Rb2LiBi in Cmcm was studied in DFT (PBEsol), where its electron band mass equals 0.10 m0.

Au2CuAl3 in P-3m1 was studied in DFT (PBEsol), where its calculated density equals 9.800 g/cc, its average nearest-neighbour interatomic distance equals 2.634 angstrom, its a equals 4.346 angstrom, its c-axis lattice parameter equals 5.577 angstrom and its average nearest-neighbor distance at the 8-coordinate Au site equals 2.704 angstrom.

Ti2CSb in R-3m was studied in r2SCAN meta-GGA, where its formation enthalpy equals -0.76 eV atom⁻¹.

Within MACE-MPA-0 (machine-learned potential), orthorhombic Ta₃PtN in Pmmm is found to have an isotropic shear modulus μ (Hill approximation) of 71.01 GPa, an E_VRH of 193.9 GPa, a Hill-averaged Poisson ratio of 0.365, a polycrystalline longitudinal sound velocity of 4.460 km s⁻¹, a vt (polycrystal) of 2.055 km s⁻¹ and an elastic Debye temperature θD of 280.4 K.

rhombohedral PtSSe in R3̄m (+5.4% shear, axes [11̄00] and [0001]) was studied in sX-LDA (remark: doubtful: the gap is so narrow that the bands may be crossed or inverted), where its calculated direct gap Eg,dir equals 0.882 eV.

Heusler MnCo₂Sn (+2.25% shear, axes [110] and [001]) was studied in DFT (PBEsol) (remark: without LO-TO splitting), where its ω_max(Γ) equals 260 cm⁻¹.

tetragonal LiSrAs in P4/nmm (in the LiSrP lattice) was studied in PET-MAD-S 1.6 (machine-learned potential), where its lowest zone-center optical phonon frequency (negative if imaginary) equals 95.63 cm⁻¹.

monoclinic ordered InSe₀.₇₅S₀.₂₅ in Cm was studied in PET-OMAD-S+D3(BJ) (machine-learned potential), where its bulk modulus B0 equals 35 GPa.

Within SevenNet-l3i5+D3(BJ) (machine-learned potential), AgZn2AlS4 in I-42m is found to have an isotropic shear modulus μ (Hill approximation) of 22.69 GPa, an E_VRH of 61.92 GPa, an elastic modulus C11 of 96.47 GPa, an elastic modulus C12 of 68.35 GPa, an elastic modulus C13 of 66.50 GPa and an elastic modulus C33 of 91.56 GPa.

Within DFT-LDA, tetragonal Pt₂Ni₂AgIrAl₆ in I4mm is found to have a calculated E_gap of 0.00 eV.

trigonal RhPt₂ in P3̄m1 was studied in DFT-LDA, where its V/N equals 14.3 Å^3/atom.

Within LDA+U, CrCdGaF6 in P312 (remark: doubtful: it relaxed to a cell whose proportions differ from the given one's by over 8%) is found to have a harmonic average of the effective mass of holes over crystal directions of 1.664 m0, an isotropic shear modulus μ (Hill approximation) of 11.29 GPa, an E_VRH of 31.10 GPa, an elastic modulus C11 of 91.67 GPa, an elastic modulus C12 of 70.69 GPa and an elastic modulus C13 of 32.04 GPa.

Within SOGGA, LiC2N3 in Cmcm is found to have an orientationally averaged electronic relative permittivity εr,∞ of 3.067 and a static refractive index n(0) averaged over directions of 1.751.

tetragonal LaMg₆In₂ in P4/mmm was studied in DFT (PBEsol), where its calculated E_gap equals 0.00 eV.

α-Ga₂O₃ in R3̄c ((101̄0) biaxial strain, ε = -3.6%) was studied in GFN1-xTB (tight binding), where its strain energy Es equals 17.59 meV atom⁻¹ and its mean in-plane stress σ∥ (positive = tensile) equals -7.691 GPa.

MgTl in Pm-3m (on the lattice of LiTl) was studied in LDA (VWN), where its average DOS within approximately ±0.2 eV of the Fermi level equals 0.304 states/eV per atom and its mean magnitude of the group velocity on the Fermi surface equals 16.48 10⁵ m/s.

Within PET-OMat-S (machine-learned potential), monoclinic PbSnS₂ in C2/m (remark: without LO-TO splitting) is found to have an ω_max(Γ) of 223 cm⁻¹.

Within DFT (PBEsol), orthorhombic ordered BeHg₀.₅Zn₀.₅Te₂ in Pmm2 is found to have a harmonic average of the effective mass of holes over crystal directions of 0.236 m0, an isotropic shear modulus μ (Hill approximation) of 26.35 GPa, an E_VRH of 67.75 GPa, a Hill-averaged Poisson ratio of 0.285 and a polycrystalline longitudinal sound velocity of 3.739 km s⁻¹.

Within DFT (PBEsol), tetragonal AuAg₂Zn in P4/mmm is found to have an elastic Debye temperature θD of 215.8 K.

Ta2CoAl3 in R-3m was studied in DFT-LDA, where its formation enthalpy equals -0.42 eV atom⁻¹.

Within optPBE-vdW, rhombohedral ordered Hg₀.₆Zn₀.₄Se in R3m is found to have a formation enthalpy of -0.33 eV atom⁻¹.

chalcostibite CuSbS₂ (under 4 GPa) was studied in HSE06 hybrid DFT, where its calculated direct gap Eg,dir equals 1.818 eV. Experiment gives CuSbS2 (Pnma) at ambient pressure a smallest direct gap of 1.45 eV (powder, diffuse reflectance).

Within HISS, LaLuS2 in R-3m is found to have a V/N of 22.2 Å^3/atom.

Within PET-MAD-S 1.6 (machine-learned potential), ZrIn2Ga in I4/mmm is found to have an isotropic shear modulus μ (Hill approximation) of 51.61 GPa, an E_VRH of 127.9 GPa, an elastic modulus C11 of 145.6 GPa, an elastic modulus C12 of 76.90 GPa, an elastic modulus C13 of 41.80 GPa and an elastic modulus C33 of 131.8 GPa.

monoclinic TaIr₅ in P2/m was studied in DFT-LDA, where its average DOS within approximately ±0.4 eV of the Fermi level equals 0.686 states/eV per atom.

Within DFT-LDA, monoclinic SnWS₄ in P2/m is found to have a formation enthalpy of -0.55 eV atom⁻¹.

Within DFT (PBEsol), cubic Ca₃SbCl₃ in Pm3̄m is found to have a formation enthalpy of -1.92 eV atom⁻¹.

Within PET-OMat-S (machine-learned potential), tetragonal Ag₂MnPbSe₄ in I4̄2m is found to have an isotropic shear modulus μ (Hill approximation) of 5.17 GPa, an E_VRH of 14.93 GPa, an elastic modulus C11 of 50.26 GPa, an elastic modulus C12 of 43.67 GPa, an elastic modulus C13 of 40.38 GPa and an elastic modulus C33 of 46.72 GPa.

Within PET-MAD-S 1.6 (machine-learned potential), tetragonal AgCu₂AsSe₄ in I4̄2m is found to have an isotropic shear modulus μ (Hill approximation) of 17.78 GPa, an E_VRH of 48.59 GPa, an elastic modulus C11 of 76.83 GPa, an elastic modulus C12 of 56.66 GPa, an elastic modulus C13 of 52.27 GPa and an elastic modulus C33 of 70.42 GPa.

monoclinic BeZnI₂Br₂ in C2 was studied in r2SCAN+D3(BJ), where its V/N equals 33.0 Å^3/atom.

tetragonal MnGaGe in P4/nmm was studied in PET-OMat-S (machine-learned potential), where its V/N equals 15.2 Å^3/atom.

Within HSEsol+SOC, Nb3VFe4Sb4 in P-43m is found to have a calculated E_gap of 1.19 eV.